DFT results

vdW-DF-C09 gives MgGeN2 (space group R-3m) a formation energy of -0.7 eV/atom.
PBEsol predicts that LaPbAlTiO$_6$ (space group F-43m) (remark: doubtful: it includes the strain energy of another functional's geometry) has a formation energy of -2.8 eV/atom.
PBEsol gives MgLu$_2$In (space group Fm-3m) a formation energy of -0.3 eV/atom.
MACE-MPA-0 (machine-learned potential) gives Ga$_2$Al$_3$AsSb$_4$ (space group Imm2) a formation energy of -0.2 eV/atom.
PBEsol predicts that MgSiTa$_2$O$_8$ (space group P2) has a formation energy of -2.8 eV/atom.
r2SCAN predicts that In$_4$Te$_3$S (space group Cmmm) (remark: doubtful: it includes the strain energy of another functional's geometry) has a formation energy of -0.4 eV/atom.
MACE-MPA-0 (machine-learned potential) predicts that KCaBr$_2$I (space group Pmma) has a formation energy of -1.9 eV/atom.
r2SCAN gives LuNi2Si2 (space group I4/mmm) a formation energy of -0.9 eV/atom.
AM05 gives ferroelectric LiTaO3 (space group R3c) a formation energy of -2.7 eV/atom. In experiments on LiTaO3 (R3c), the formation enthalpy is -1416 kJ/mol (rhombohedral, powder, 298 K, oxide melt solution calorimetry with thermochemical cycle).
MACE-MPA-0 (machine-learned potential) gives PdO2 (space group P42/mnm) a formation energy of -0.4 eV/atom.
MACE-MPA-0 (machine-learned potential) gives MgNi$_2$P (space group Pnma) a formation energy of -0.6 eV/atom.
PBE gives ScTaSiGe (space group Pmc2$_1$) (remark: doubtful: it includes the strain energy of another functional's geometry) a formation energy of -0.5 eV/atom.
PBEsol gives HfSi$_2$N$_4$ (space group Cc) a formation energy of -1.2 eV/atom.
PBE+D4 gives Zn$_2$SeS (space group P3m1) (P3m1 order with 12% unlike pairs) (remark: doubtful: it includes the strain energy of another functional's geometry) a formation energy of -0.8 eV/atom.
r2SCAN predicts that BaTaPO$_2$ (space group P4/mmm) has a formation energy of -2.2 eV/atom.
LDA predicts that MgMn$_6$Sn$_6$ (space group P6/mmm) (remark: doubtful: it includes the strain energy of another functional's geometry) has a formation energy of 0.1 eV/atom.